We ran r2SCAN on NbGe (P213) and found that its elastic shear modulus is 83 GPa and its modulus of elasticity is 215 GPa.
We ran band alignment in G0W0 (on r²SCAN's bands) on a (110)-oriented surface of 3C-GaP and found that its ionization energy (G0W0) is 6.14 eV and its electron affinity χ at the G_0W_0 level is 3.75 eV. Experiment gives it an ionisation energy of 5.95 eV ((110) face) and an electron affinity of 3.74 eV ((110) face, photoemission ionisation energy less the band gap).
When the (101) surface of ScNiP (Pnma) (no spin) is calculated with PBEsol, the surface energy is 1.79 J/m^2.
When a (110)-oriented surface of ThPb3 (Pm-3m) is calculated with r2SCAN, the work function is 3.48 eV.
We ran HSE06 on Ga3BN4 (Cm) and found that its calculated electronic band gap is 3.64 eV.
When Zr6PtPb2 (P-62m) is calculated with r²SCAN+rVV10, the E_form of the lowest-energy stoichiometric antisite pair is 1.48 eV.
We ran r2SCAN on a (112)-oriented surface of Ta4NiAl (P4/nbm) (ISPIN = 1) and found that its work function is 4.21 eV.
We ran r2SCAN on a (110)-oriented surface of Gd2Pd2Cd (P4/mbm) and found that its surface energy is 1.26 J/m^2.
When Zn16Hf7MoO32 (C2/m) is calculated with r²SCANh, the calculated electronic band gap is 1.77 eV.
We ran HSE06 on Rb2MgWO2(PO4)2 (P1) and found that its calculated smallest direct band-gap energy Eg,dir is 4.70 eV.
When a (110)-oriented surface of Th6Mn23-type Hf6Co23 is calculated with r2SCAN (remark: on the Hf2Co11 side of (110), N next to Co and Hf, H to Co), the ΔE‡_diss(NH3*, r²SCAN) is 0.74 eV, the energy of dissociatively adsorbed NH3 with adjacent fragments, using the r²SCAN functional is -2.21 eV and the transition-state energy ETS for dissociative adsorption of NH3 (r²SCAN) is -0.674 eV.
We ran HSE06 on AgMnF4 (P21/c) and found that its calculated electronic band gap is 3.01 eV.
We ran r2SCAN on a (001)-oriented surface of In2S5 (P21/c) and found that its surface energy is 0.04 J/m^2.
We ran r2SCAN on a (02-1)-oriented surface of Mg8Hg3OsS12 (P1) (remark: perhaps lowered by a distortion) and found that its surface energy is 0.51 J/m^2.
We ran r²SCAN+rVV10 on NaTl(SO4)2 (C2/m) and found that its volume is 13.1 Å3/atom.
We ran HSE06 on NaSnO(AsO4) (C2/c) and found that its enthalpy of formation is -1.62 eV per atom.
We ran r2SCAN on CrAl6 (Cmcm) and found that its elastic shear modulus is 56 GPa and its modulus of elasticity is 139 GPa.
When Nd6OsO12 (R-3) is calculated with r2SCAN, the volume is 15.2 Å3/atom.
We ran r²SCAN+rVV10 on a (101)-oriented surface of Hf3Ge (P42/n) and found that its surface energy is 2.26 J/m^2.
When rock-salt SrO (Fm-3m) is calculated with r2SCAN, the elastic shear modulus is 60 GPa and the modulus of elasticity is 148 GPa. In experiments on it, the shear modulus is 59 GPa (cubic, polycrystal, 293 K) and the Young's modulus is 143 GPa (cubic, polycrystal, 293 K).
When AgAl (P-6m2) is calculated with r2SCAN, the enthalpy of formation is -0.02 eV per atom.
When Nd3TaO7 (C2221) is calculated with r2SCAN, the enthalpy of formation is -3.60 eV per atom.
When Ta2CH2 (P-3m1) is calculated with r2SCAN, the volume is 9.1 Å3/atom.
When Pd4Ge (P-1) is calculated with PBEsol, the elastic shear modulus is 43 GPa and the modulus of elasticity is 120 GPa.
When BiNi2InO6 (R3) is calculated with r2SCAN, the maximum local magnetic moment is 1.59 Bohr magnetons, the net magnetization is 0.00 T, the spin polarization ratio at the Fermi energy (absolute value) is 17 % and the ferromagnetic stabilization energy relative to the lowest competing magnetic order is -69 meV per magnetic atom.
We ran r2SCAN on CdGa4As4S (R3m) and found that its compression modulus is 70 GPa.
We ran r2SCAN on a (110)-oriented surface of PtAg3 (Pm-3m) and found that its work function is 4.60 eV.
When TaPd5 (Cmmm) is calculated with r2SCAN, the volume is 15.2 Å3/atom.
When rhombohedral Bi2Te3 is calculated with r²SCAN+rVV10, the theoretical density is 7.55 g/cm³ and the cohesive energy is 2.77 eV per atom. As measured, Bi2Te3 (R-3m) has a density of 7.8587 g/cm³ (293 K, maximum-melting composition, slightly Bi-rich) and a cohesive energy of 2.34 eV per atom (heats of formation).
When a (100)-oriented surface of BaIrZn3 (Imma) is calculated with r²SCAN+rVV10, the surface energy is 1.15 J/m^2.
We ran G₀W₀@r²SCAN on KTbPdO3 (C2/m) (remark: 4f levels left out) and found that its minimum direct G0W0 band gap (r2SCAN starting point) is 2.98 eV and its minimum direct gap minus fundamental gap from G0W0 on top of r2SCAN is 0.43 eV.
When Mg2MnPd6 (P42/mnm) is calculated with r2SCAN (remark: the magnetic order is undecided), the maximum local magnetic moment is 4.05 Bohr magnetons, the net magnetization is 0.39 T, the spin polarization ratio at the Fermi energy (absolute value) is 7 % and the ferromagnetic stabilization energy relative to the lowest competing magnetic order is 2 meV per magnetic atom.